At the DFT-PBEsol level, Zr4AlN3 (zirconium aluminum nitride) (P6_3/mmc) (under 10 GPa) shows an a-axis lattice constant of 3.169 Å, a lattice parameter c of 24.45 Å, a density ρ of 6.776 g/cm^3, a ⟨dNN⟩ of 2.312 Å, a shortest Zr nearest-neighbour distance of 2.218 Å and a maximum first-shell bond length around zirconium of 2.268 Å.
According to PBE+U, CsMg2V3O10 (cesium magnesium vanadium oxide) (P4/mmm) has an a-axis lattice constant of 3.743 Å and a lattice parameter c of 14.65 Å.
At the DFT-PBEsol level, TiWTaC3 (titanium tungsten tantalum carbide) (P3m1) shows an a-axis lattice constant of 3.085 Å, a lattice parameter c of 7.552 Å, a density ρ of 11.97 g/cm^3 and a ⟨dNN⟩ of 2.173 Å.
According to rVV10, WRe3O12 (tungsten rhenium oxide) (Pmm2) has an a-axis lattice constant of 3.775 Å, a lattice constant b of 3.799 Å, a lattice parameter c of 14.05 Å, a density ρ of 7.700 g/cm^3, a ⟨dNN⟩ of 1.821 Å and a shortest W nearest-neighbour distance of 1.713 Å.
In experiments on unstrained HgIn (R-3m), a = 3.576, c = 13.068 Å (diffraction). According to DFT-r2SCAN, HgIn intermetallic (R-3m) (biaxial ε∥ = -1.2%, (0001) plane) (remark: doubtful: the k-mesh, or the interpolation on it, may be too coarse) has an a-axis lattice constant of 3.644 Å, a lattice parameter c of 13.20 Å, a density ρ of 10.35 g/cm^3, a ⟨dNN⟩ of 3.044 Å, a shortest Hg nearest-neighbour distance of 3.044 Å and a maximum first-shell bond length around mercury of 3.044 Å.
In the lab, O3W (P21/c) shows a = 7.297, b = 7.528, c = 7.68 Å (monoclinic, powder, P21/n setting, XRD Rietveld refinement, on the paper's own axes) and a density of 7.27 g/cm³. According to DFT-PBEsol, monoclinic O3W (P2_1/c) has an a-axis lattice constant of 7.615 Å, a lattice constant b of 7.499 Å, a lattice parameter c of 7.699 Å, a density ρ of 7.005 g/cm^3, a ⟨dNN⟩ of 1.809 Å and an angle between the a and c axes of the conventional cell of 90.40 °.
At the DFT-PBEsol level, Al4O5 (aluminum oxide) (Cmcm) (under 5 GPa) shows an a-axis lattice constant of 2.977 Å, a lattice constant b of 10.02 Å, a lattice parameter c of 11.98 Å, a density ρ of 3.494 g/cm^3, a ⟨dNN⟩ of 1.812 Å and a shortest Al nearest-neighbour distance of 1.752 Å.
At the DFT-PBEsol level, AsGaInP (P3m1) (biaxial ε∥ = +0.5%, (11-20) plane) shows an a-axis lattice constant of 4.080 Å, a lattice parameter c of 6.737 Å, a density ρ of 4.986 g/cm^3, a ⟨dNN⟩ of 2.436 Å, a shortest As nearest-neighbour distance of 2.484 Å and a maximum first-shell bond length around arsenic of 2.644 Å.
According to DFT-PBE, RbLuAg8Sb4 (rubidium lutetium silver antimonide) (C2/m) has an a-axis lattice constant of 17.29 Å, a lattice constant b of 4.554 Å, a lattice parameter c of 8.714 Å, a density ρ of 8.158 g/cm^3, a ⟨dNN⟩ of 2.897 Å and an angle between the a and c axes of the conventional cell of 107.1 °.
According to DFT-PBEsol, Li4O8SeTe (Amm2) has an a-axis lattice constant of 6.274 Å, a lattice constant b of 5.839 Å, a lattice parameter c of 8.741 Å, a density ρ of 3.758 g/cm^3, a ⟨dNN⟩ of 1.813 Å and a shortest Se nearest-neighbour distance of 1.664 Å.
According to PBE+U, Cs4Fe3HgF12 (cesium iron mercury fluoride) (R-3m) has an a-axis lattice constant of 6.627 Å and a lattice parameter c of 31.95 Å.
Measurements on NiSi (Pnma) find a = 5.182, b = 3.334, c = 5.619 Å (powder X-ray diffraction, on the paper's own axes). Measurements on unstrained NiSi (Pnma) find a density of 5.93 g/cm³. According to DFT-PBEsol, MnP-type NiSi (Pnma) (+0.8% biaxial strain in the (001) plane) has an a-axis lattice constant of 5.130 Å, a lattice constant b of 3.406 Å, a lattice parameter c of 5.471 Å, a density ρ of 6.030 g/cm^3, a ⟨dNN⟩ of 2.273 Å and a shortest Si nearest-neighbour distance of 2.273 Å.
According to DFT-PBEsol, Na2CoGaO4 (sodium cobalt gallium oxide) (C2/m) has an a-axis lattice constant of 10.61 Å, a lattice constant b of 2.939 Å, a lattice parameter c of 5.080 Å, a density ρ of 5.066 g/cm^3, a ⟨dNN⟩ of 2.044 Å and an angle between the a and c axes of the conventional cell of 99.01 °.
According to DFT-PBE, MgCdZnO3 (magnesium cadmium zinc oxide) (P3m1) (uniaxial [1-100] strain of +1.5%) has an a-axis lattice constant of 3.168 Å, a lattice parameter c of 7.771 Å, a density ρ of 6.214 g/cm^3, a ⟨dNN⟩ of 2.186 Å, a shortest Mg nearest-neighbour distance of 2.145 Å and a maximum first-shell bond length around magnesium of 2.184 Å.
At the DFT-PBE level, MgMnNi2Cu2 intermetallic (Cmc2_1) shows an a-axis lattice constant of 4.876 Å, a lattice constant b of 8.329 Å and a lattice parameter c of 7.771 Å.
Measurements on Fe3Pt (Pm-3m) find a = 3.72 Å. At the DFT-PBEsol level, L12-ordered Fe3Pt shows an a-axis lattice constant of 3.675 Å, a density ρ of 12.13 g/cm^3 and a ⟨dNN⟩ of 2.599 Å.